Simulation summary

1. Cd6S4SeTe (space group P3m1, No. 156): DFT (PBEsol) mass per unit volume 5.256 g/cm³, mean nearest-neighbour distance 2.548 angstrom, lattice parameter a 4.212 angstrom, c-axis length 20.75 angstrom, average Cd-site bond length (4 nearest neighbors) 2.588 angstrom
2. CoTa2O6 (space group C2/m, No. 12), -1.6% isotropic strain within the (001) plane: DFT (PBEsol) largest Ta–ligand distance in the first coordination shell 2.320 angstrom, strain perpendicular to the (001) plane 1.557 %
3. rutile TiO2 (space group P42/mnm): r2SCANh calculated direct band gap 3.094 eV [lab value: smallest direct gap 3.2 eV (rutile)]
4. Cs4HfSnCl12 (space group R-3m, No. 166), +3% isotropic strain within the (10-10) plane: DFT (PBE) calculated direct band gap 2.982 eV
5. Ga4O (space group P-43m, No. 215): rev-vdW-DF2 formation energy from the elements -0.34 eV atom⁻¹
6. Na2SiO3 (space group Cmc21, No. 36), +2.4% isotropic strain within the (010) plane: HSE06@PBE calculated direct band gap 5.846 eV
7. SnWO5 (space group Pm, No. 6): DFT-LDA (remark: doubtful: the gap is so narrow that the bands may be inverted) hole effective mass mh* harmonically averaged over directions 1.944 m_0
8. HfMn3Fe3SiGe5 (space group P2, No. 3), +1.6% isotropic strain within the (100) plane: DFT (PBEsol) lattice parameter a 4.928 angstrom, lattice constant b 8.086 angstrom, c-axis length 5.039 angstrom, mass per unit volume 8.623 g/cm³, mean nearest-neighbour distance 2.503 angstrom, d_min(Ge–first shell) 2.463 angstrom
9. In3P2As (space group P3m1, No. 156): hybrid DFT (HSE06) calculated band-gap energy 0.54 eV
10. PtFe (space group R-3m, No. 166), shear strain of +4.5% between the [0001] and [1-100] directions: DFT (PBE) average DOS within approximately ±0.2 eV of the Fermi level 0.832 states/eV per atom, average electron speed at the Fermi level 4.224 10⁵ m/s, DOS spin polarization near EF -54.80 %, maximum site-projected spin moment 2.934 μ_B, E(ε) − E(0) 5.827 meV per atom, shear stress τ 2.832 GPa [lab value: unstrained PtFe (CuAuI type, P4/mmm): ordered moment 2.8 μB (for Fe, 300 K, ordered, moment parallel to c, neutron diffraction)]
11. Ta3V3B8 (space group Cm): MACE-MPA-0 (machine-learned potential) (remark: without LO-TO splitting) highest optical phonon frequency at Γ 798 cm-1
12. Heusler FeCo2Ge: DFT (PBEsol) (remark: doubtful) lattice parameter a 5.648 angstrom, mean nearest-neighbour distance 2.446 angstrom [lab value: a = 5.738 Å]